crystal, symmetry, case, method, remark, result, expt.
barium titanate (BaTiO3), "C2/c, monoclinic", "(001) surface plane, 11.9 Å thin film", HSE06, -, surface energy per unit area 0.6 J/m2, -
nickel monoaluminide (NiAl), "I4_1/amd, tetragonal", "substitutional Au on the Ni site, substituted fraction x = 1/18", r2SCAN, -, cell length a 3.499 Å; unit-cell edge length c 7.911 Å; average nearest-neighbor distance at the 12-coordinate dopant site 2.653 Å; volumetric strain based on volume per atom 1.950 %, -
CoNi2, "C2/c, monoclinic", "(100) surface plane, 8.0 Å thin film", PBEsol, -, WF 5.2 eV, -
PdNiZnIn, F-43m, "(110) surface, 4.3 Å film", r2SCAN, -, WF 4.4 eV, -
β-tungsten diphosphide, -, "(100) surface plane, 9.5 Å thin film", r2SCAN, -, surface energy per unit area 2.6 J/m2, -
Al6HfNb5Pd4, "Amm2, orthorhombic", -, r2SCAN, -, mean nearest-neighbour (NN) distance of niobium for a coordination number of 12 2.871 Å, -
Cu3Ir2, "R-3m, rhombohedral", "(10-11) surface plane, 4.6 Å thin film", SOGGA, doubtful: it includes the strain energy of another functional's geometry, surface energy per unit area 2.6 J/m2, -
bismuth phosphate (BiPO4), "Cmcm, orthorhombic", "(100) surface plane, 3.5 Å thin film", HSE06, -, average nearest-neighbor distance ⟨d_NN⟩ 1.645 Å; film thickness (nucleus to nucleus) 2.411 Å; shortest interatomic contact 1.528 Å, -
F8SrY2, "C2/m, monoclinic", -, HSE06, -, strong-absorption onset (α = 10 μm⁻¹) 10.59 eV; optical reflectivity at a wavelength of 589 nm 3.912 %; refractive index at 589 nm 1.493; extinction coefficient κ (λ = 589 nm) 0.000; refractive index at 193 nm 1.570; extinction coefficient κ (λ = 193 nm) 0.000, -
AgCu5O8Zn, "Immm, orthorhombic", -, r2SCAN, -, volume 13 Å^3/atom, -
La2IrPd, Amm2, "(010) surface, 7.9 Å film", PBEsol, -, average DOS within approximately ±0.2 eV of the Fermi level 0.775 states/eV per atom, -
Zr2IrPtSi2, Pmn21, "(100) surface, 5.8 Å film", HSE06, -, WF 4.4 eV, -
FeN4, P-1, "(110) surface, 7.1 Å film", MVS, -, average DOS within approximately ±0.2 eV of the Fermi level 0.366 states/eV per atom; spin polarization around the Fermi energy -40.02 %; highest spin moment of any atom 3.440 μ_B, -
La5AgSn2, I4/mmm, "neutral La-on-Ag antisite, 32-atom cell", HISS, -, average DOS within approximately ±0.4 eV of the Fermi level 0.826 states/eV per atom, -
Al5CuNiRu3, "Pm, monoclinic", -, r2SCAN+rVV10, doubtful: it includes the strain energy of another functional's geometry, ΔE_mix vs. P2/m Ru3Ni2Al5 and P2/m Ru3Cu2Al5 -3.006 meV per atom, -
ringwoodite (magnesium orthosilicate), -, "substitutional Ir on the Si site, substituted fraction x = 1/4", HSE06, doubtful, calculated largest energy gap near the Fermi level 1.879 eV, "undoped Mg2SiO4 (forsterite, Pnma): band gap 8.8 eV"
Ge7Si5Sn2, "P1, triclinic", -, r2SCAN, -, cell length a 4.032 Å; unit cell dimension b 9.033 Å; unit-cell edge length c 9.872 Å, -
iridium (Ir), "I4/mmm, tetragonal", "Nb on a lattice site, substituted fraction x = 1/36", PET-OMat-S (machine-learned potential), -, energy of substitution -1.8 eV, -
NaFeGe2O6, C2/c, "(110) surface, 13.1 Å film", r2SCAN+rVV10, not the ground state; doubtful: it includes the strain energy of another functional's geometry, surface energy per unit area 0.9 J/m2, -
PuAs, Fm-3m, -, PBEsol, -, cell length a 5.761 Å; density 11.08 g/cc; average nearest-neighbor distance ⟨d_NN⟩ 2.881 Å; mean nearest-neighbour (NN) distance of arsenic for a coordination number of 6 2.881 Å, "a = 5.855 Å (quoted from Gorum), density 10.39 g/cm³ (NaCl type, X-ray density, X-ray diffraction)"
Al5AsGaN5, "Cm, monoclinic", -, r2SCAN, -, cell length a 11.93 Å; unit cell dimension b 3.269 Å; unit-cell edge length c 7.795 Å; density 3.970 g/cc; average nearest-neighbor distance ⟨d_NN⟩ 1.937 Å; mean nearest-neighbour (NN) distance of gallium for a coordination number of 4 2.047 Å, -
AlCoTiV, -, "film with its surfaces parallel to the (110) planes, thickness ≈ 8 Å", r2SCAN, -, highest spin moment of any atom 2.319 μ_B, -
3R beta-CCuNS, "R3m, rhombohedral", "substitutional Pt on the Cu site, substituted fraction x = 1/8", r2SCAN, -, cell length a 3.777 Å; unit-cell edge length c 16.50 Å; average distance from the dopant site to its nearest neighbor 1.991 Å; volumetric strain based on volume per atom 0.186 %, -
AlCo2Si2, "P-3m1, trigonal", "(10-10) surface plane, 6.7 Å thin film", PBEsol, -, surface energy per unit area 2.5 J/m2, -
O11Sr4Zr4, "P1, triclinic", "substitutional Ta on the Zr site (site 4 of 4), substituted fraction x = 1/8", BLYP, doubtful: it includes the strain energy of another functional's geometry, energy of substitution 2.4 eV, -
Ba2Sr2SnS5, Cm, -, vdW-DF2, doubtful: the cell and its end members may not have kept one structure, ΔE_mix vs. I4/m Sr4SnS5 and I4/m Ba4SnS5 11.38 meV per atom, -
Al2AsB3P4, "Cm, monoclinic", -, r2SCAN, -, average DOS within approximately ±0.4 eV of the Fermi level 0.081 states/eV per atom, -
Co2Ag2Cu, C2/m, -, HSE06, doubtful: it includes the strain energy of another functional's geometry, ΔE_f 0.2 eV per atom, -
AgPt9Y2, "P4/mmm, tetragonal", "neutral missing Y atom, simulation box of 24 atoms", BEEF-vdW, -, average DOS within approximately ±0.4 eV of the Fermi level 0.889 states/eV per atom, -
bismuth monoiodide (BiI), "P-1, triclinic", "neutral missing Bi atom (site 4 of 4), 32-atom host supercell, Bi-rich regime", MACE-MPA-0+D3(BJ) (machine-learned potential), -, formation energy 0.8 eV, -
Sr3ZnIn, Cmcm, "(001) surface, 8.5 Å film", HSE06, doubtful: it includes the strain energy of another functional's geometry, surface energy per unit area 0.5 J/m2, -
Cr3Mn4Ru, "Pmmm, orthorhombic", -, OFR2, doubtful, magnetization M 0.7 Bohr magnetons per atom, -